2H-BaMnO3 (P63/mmc): calculated and measured properties

Lattice constant a. Calculations give 5.759 Å with GGA-PBE, 5.655 Å with GGA-PBEsol and 5.702 Å with r2SCAN meta-GGA. Measurements give 5.694 Å (hexagonal), 5.7 Å (295 K, powder X-ray diffraction) and 5.699 Å (diffraction).